Calculated properties

* LaSbS2Br2 [P21/c, No. 14], using the r2SCAN-rVV10 relaxed structure: DFT-HSE06 calculated minimum vertical gap between the valence and conduction bands 3.04 eV
* TlCl [Pm-3m]: optB86b-vdW (remark: without LO-TO splitting) highest Γ-point phonon frequency 59 cm-1 [experiment: zone-centre TO phonon 63 cm⁻¹ (infrared reflectivity oscillator fit)]
* gray arsenic [R-3m, No. 166]: DFT-PBE C33 26.2 GPa, C44 30.1 GPa, C66 39.6 GPa [experiment: C33 59.1 GPa (α-As), C44 22.6 GPa (α-As), C66 50 GPa (single crystal, ultrasonic pulse echo)]
* KY(TeO3)2 [Pnma]: r2SCAN0 calculated minimum vertical gap between the valence and conduction bands 5.27 eV
* chalcopyrite copper indium diselenide [I-42d, No. 122]: vdW-DF3-opt2 C33 74.4 GPa, C44 29.4 GPa, C66 29.4 GPa
* cubic perovskite strontium germanate: optB86b-vdW rigidity modulus μ of the isotropic aggregate 126 GPa, orientation-averaged Young's modulus 304 GPa, aggregate Poisson's ratio 0.208, C11 306 GPa, C12 108 GPa, C13 108 GPa
* scheelite-type europium(II) tungstate: r2SCAN+D3 (remark: D3 may have made this false) local spin moment on Eu 6.65 μ_B, local spin moment on W 0.07 μ_B
* orthorhombic palladium disulfide [Pbca, No. 61]: DFT-PBEsol volume per atom 19 A^3/atom [experiment: volume 18.99 Å³/atom (diffraction)]
* NbSe3 (niobium triselenide) [P21/m, No. 11]: r2SCANh volume per atom 23 A^3/atom [experiment: volume 21.39 Å³/atom (diffraction)]
* pyrite iron disulfide: DFT-HSE06 C33 368 GPa, C44 119 GPa, C66 119 GPa [experiment: C44 109.4 GPa (single crystal, 300 K)]
* rock-salt potassium bromide: DFT-HSE06 calculated energy band gap 5.5 eV [experiment: band gap 7.5 eV (rock-salt, approximate)]
* c-zirconium(IV) nitride [I-43d, No. 220], structure relaxed at the r²SCAN level: r2SCANh calculated minimum vertical gap between the valence and conduction bands 1.59 eV [experiment: band gap 1.6 eV (cubic Th3P4 type, direct; spectroscopy combined with theory, soft X-ray spectroscopy)]
* K2Au2SnS4 [P-1], on the r2SCAN+rVV10 structure: G0W0 from r2SCAN, plus r2SCAN's shift by spin-orbit coupling calculated energy band gap 3.1 eV [experiment: band gap 2.75 eV (triclinic)]
* wurtzite zinc oxide [P63mc, No. 186]: DFT (LDA) highest Γ-point phonon frequency including LO-TO splitting 559 cm-1 [experiment: zone-centre LO phonon 588 cm⁻¹ (wurtzite, 298 K, E1, Raman)]
* LaOBr [P4/nmm]: DFT-r2SCAN volume per atom 22 A^3/atom [experiment: volume 21.31 Å³/atom (diffraction)]
* Ni2SiO4 [Fd-3m]: LAK magnetization M 0.6 μ_B/atom